First-principles data

orthorhombic Zr2Si3C2Ge3 (space group Imm2) by DFT-PBE => heat of formation 0.10 eV/atom
BaCaTi2O6 (space group P4/mmm), -2.4% biaxial strain in the (110) plane, other dimensions held by rigid-ion Morse (force field) => E(ε) − E(0) 19.06 meV atom⁻¹, ⟨σ∥⟩ (tension positive) -11.15 GPa
face-centered cubic rhodium metal by DFT-PBEsol (remark: doubtful) => elastic modulus C12 208.3 GPa, ν_VRH 0.253, polycrystalline P-wave velocity 6.470 km s⁻¹ [measured: C12 194 GPa (fcc, 300 K), Poisson's ratio 0.258, longitudinal speed of sound 6 km/s (polycrystal)]
orthorhombic PtPdGeSi (space group Pmn2_1), [001] axis strained uniaxially by +1% by PET-OMat-S (machine-learned potential) => E(ε) − E(0) 0.556 meV atom⁻¹, uniaxial tensile stress (negative in compression) 1.147 GPa
tetragonal intermetallic NiCoAl2 (space group P4/mmm) by DFT-PBEsol => heat of formation -0.64 eV/atom
cubic Laves phase LaAl2 (space group Fd-3m) by PET-OMat-S (machine-learned potential) => GH 47.41 GPa, VRH Young's modulus 113.5 GPa, elastic modulus C11 139.2 GPa, elastic modulus C12 24.21 GPa, elastic modulus C44 41.67 GPa, ν_VRH 0.197 [measured: C11 144 GPa]
orthorhombic lead hafnium titanium oxide (Pb3HfTi2O9) (space group Pmm2) by SevenNet-l3i5 (machine-learned potential) => lowest zone-center optical phonon frequency (negative if imaginary) 39.28 cm-1
trigonal indium gallium scandium nitride (InGaSc2N4) (space group P3m1), ordered, space group P3m1, 20% unlike pairs by MACE-MPA-0 (machine-learned potential) => volume 14.2 A^3/atom
B2 CaPd by SCAN => heat of formation -0.69 eV/atom
tetragonal Li4SrSe2Br2 (space group P4/mmm), [110] axis strained uniaxially by +0.75% by DFT-PBE => electron effective mass m* 0.44 m_e
monoclinic silver bismuth oxide (AgBiO2) (space group C2/c) by revPBE => orientationally averaged electronic relative permittivity εr,∞ 7.663, directionally averaged long-wavelength refractive index 2.768
RbKCl2 (space group P4/mmm), +1% uniaxial strain along [100] by DFT-PBE => ε(0) 6.2